DFT results

| formula | space group | case | method | remark | result | measured |
|---|---|---|---|---|---|---|
| CS₁₄ | R3̄m | - | r2SCAN+D4 | - | m_h* (harmonic average over directions) 2.590 m0 | - |
| orthorhombic Sb2Se3 | Pnma | +1.5% shear strain between [001] and [010] | rev-vdW-DF2 | - | m_h* (harmonic average over directions) 0.440 m0; E_strained − E_unstrained 0.458 meV/atom; shear stress 0.347 GPa | - |
| Mg5HgS4Se2 | P3m1 | -4.5% biaxial strain in the (11-20) plane | MGGAC | - | m_h* (harmonic average over directions) 0.675 m0; median photon energy of the optical transitions 7.645 eV | - |
| Ca₂CN₂H₂ | P3̄m1 | with the lattice vectors of Sr₂CN₂H₂ | r²SCAN | - | m_h* (harmonic average over directions) 1.411 m0; isotropic shear modulus μ (Hill approximation) 19.37 GPa; Young's modulus (Voigt–Reuss–Hill average) 45.60 GPa; elastic stiffness c11 47.22 GPa; elastic stiffness c12 8.29 GPa | - |
| C₃₂H₃₄N₂O₂S₂ | P1̄ | - | r2SCAN+D3(BJ) | doubtful | m_h* (harmonic average over directions) 5.606 m0 | - |
| AuFPbSe | P4/nmm | with the lattice vectors of AgPbSeF | GGA-PBEsol | - | m_h* (harmonic average over directions) 0.333 m0; isotropic shear modulus μ (Hill approximation) 22.67 GPa; Young's modulus (Voigt–Reuss–Hill average) 61.44 GPa; elastic stiffness c11 110.7 GPa; elastic stiffness c12 60.52 GPa | - |
| Ba₂O₅Sc₂ | P4/mmm | pressurized to 6 GPa | r²SCAN | doubtful | m_h* (harmonic average over directions) 1.180 m0 | - |
| MgS₂Zn | Pmc2₁ | - | TASK | - | m_h* (harmonic average over directions) 0.724 m0 | - |
| C₆H₂F₄O₂ | P2₁/c | pressurized to 3 GPa | r2SCAN+D3(BJ) | - | m_h* (harmonic average over directions) 5.195 m0 | - |
| CaO₅Te₂ | C2/c | - | GGA-PBEsol | - | m_h* (harmonic average over directions) 2.200 m0 | - |
| layered hexagonal MgMoN₂ | - | under uniaxial strain of -0.5% in the [112̄0] direction | DFT-LDA | - | m_h* (harmonic average over directions) 0.399 m0; E_strained − E_unstrained 0.433 meV/atom; uniaxial stress (tension positive) -2.715 GPa | - |
| chalcopyrite CuGaS2 | I-42d | - | HSE | - | m_h* (harmonic average over directions) 0.504 m0 | hole mass 0.69 m_e (single crystal, Hall-effect analysis) |
| Au₂CdS₂Se₂Si | C2 | - | r²SCAN | doubtful | m_h* (harmonic average over directions) 0.913 m0 | - |
| BrC₃N | P2₁/m | pressurized to 4 GPa | rev-vdW-DF2 | doubtful | m_h* (harmonic average over directions) 0.996 m0 | - |
| Br₂FeI₂Li | C2 | - | r²SCAN | doubtful | m_h* (harmonic average over directions) 1.982 m0 | - |
| Ca₄MgS₆Sr | C2/m | - | r²SCAN | - | m_h* (harmonic average over directions) 0.537 m0; median photon energy of the optical transitions 6.955 eV | - |